crystal; space group; case; measured; method; remark; result
LaCoIrGe2; I-4m2; neutral Ge interstitial, 25-atom cell; -; r²SCAN; -; largest displacement of a host atom 1.408 Å
ordered W₀.₅Mo₀.₅Te₂; Cmm2, no. 35; atomically thin sheet, thickness of 2 layers; -; MS1; -; calculated electronic band gap 1.1 eV
Ti₄Ni₂P₃ (titanium nickel phosphide); Amm2, no. 38; vanadium atom occupying a titanium lattice site (site 1 of 3), 1/16 substitution; -; r²SCAN; -; D(E) averaged from about 0.4 eV below to about 0.4 eV above E_F 0.556 states/eV per atom
hexagonal Mn3Sn; P63/mmc; Ge substituting for Sn, 1 in 6; -; r²SCAN; -; "lattice constant a 5.715 Å; cell parameter along the c axis 4.581 Å; ⟨d_NN⟩ (dopant site, 12-fold coordination) 2.803 Å; change in average atomic volume -2.211 %"
Nb3VO8; Pm; -; -; PBEsol; doubtful; atomic volume 12 Å³/atom
Ca₂Pt₂Ge (calcium platinum germanide); Fdd2, no. 43; (100) surface plane, 7.3 Å thick film; -; r²SCAN+SOC; -; D(E) averaged from about 0.2 eV below to about 0.2 eV above E_F 0.550 states/eV per atom
CaGaAl2; Pnma; (001) surface, 11.3 Å film; -; PBEsol; -; work function 3.8 eV
WAl5; P6322; La substituting for W, 25% La; -; TASK; -; D(E) averaged from about 0.4 eV below to about 0.4 eV above E_F 0.247 states/eV per atom
CaRuAsF; P4/nmm; -; -; PET-MAD-S 1.6 (machine-learned potential); without LO-TO splitting; highest-frequency Γ mode without LO–TO splitting 297 1/cm
AgBC₄N₄ (silver tetracyanoborate); P-43m, no. 215; -; -; v2-sregTM; -; "calculated widest gap in the density of states around E_F 4.396 eV; calculated gap between the highest occupied and lowest unoccupied levels 4.396 eV"
VS (vanadium monosulfide); P-6m2, no. 187; -; VS (P63/mmc): volume 14.21 Å³/atom (diffraction); PBEsol; -; atomic volume 13 Å³/atom
Fe₂Ru₄MgGa intermetallic; P4/mmm, no. 123; -; -; PBEsol; -; "lattice constant a 4.196 Å; cell parameter along the c axis 5.947 Å; mass per unit volume 9.672 g/cc; mean distance to the closest neighbouring atom 2.561 Å; average distance between Mg and its 14 nearest neighbours 2.755 Å"
PdAu2Zn2; R-3m; -; -; HSE06; -; calculated electronic band gap 0.0 eV
KNa2P; Pmmn; (100) surface, 19.6 Å film; -; HSE12; doubtful: it includes the strain energy of another functional's geometry; E_surf 0.5 J/m^2
ZrPtPd2; Cmcm; (001) surface, 9.2 Å film; -; PBEsol; -; work function 5.0 eV
PtSe (platinum selenide); P4₂/m, no. 84; neutral Va(Pt) (site 2 of 3), 32-atom supercell, Pt-rich conditions; -; WC; doubtful: it includes the strain energy of another functional's geometry; defect formation energy 1.0 eV
demicheleite-(Cl) (bismuth sulfochloride); -; neutral Va(Bi), 24-atom supercell, elemental reference states; -; rev-vdW-DF2; -; defect formation energy 3.1 eV
RuCo₂Ni₃Al₆ intermetallic; Pmm2, no. 25; -; -; r²SCAN; doubtful; largest on-site spin moment 0.914 Bohr magnetons
V₃Ru₂Fe₂ intermetallic; -; (0001) surface slab, ~12 Å thick, indexed on the ordered crystal's axes, outermost Fe replaced by Ni; -; PBEsol; -; "mean distance to the closest neighbouring atom 2.352 Å; thickness between the outermost atoms 10.22 Å; minimum distance d_min from a substitution site to any atom in the rest of the slab 2.249 Å"
Ta2WCu; -; (110) film, about 9 Å thick, with Pt for the outermost Cu; -; LDA (VWN); -; D(E) averaged from about 0.2 eV below to about 0.2 eV above E_F 0.783 states/eV per atom
Ga5Al7; C2/m; -; -; PBEsol; -; atomic volume 17 Å³/atom
Zr₆PtPd intermetallic; I4/mmm, no. 139; (100) surface plane, 7.0 Å thick film; -; HSE12s; -; D(E) averaged from about 0.2 eV below to about 0.2 eV above E_F 1.108 states/eV per atom
ScNi₂Ga intermetallic; Fm-3m, no. 225; (110) surface plane, 6.3 Å thick film; -; HSE06; -; calculated electronic band gap 0.0 eV
Ru₄IrNiAl₄ intermetallic; P4mm, no. 99; -; -; HSE06; -; calculated electronic band gap 0.0 eV